Q: What does SevenNet-0 (machine-learned potential) give for 6R-CaSi2 in R-3m?
A: The V/N is 22 A^3/atom.
As measured, CaSi2 (P-3m1) has a volume of 22.25 Å³/atom (diffraction).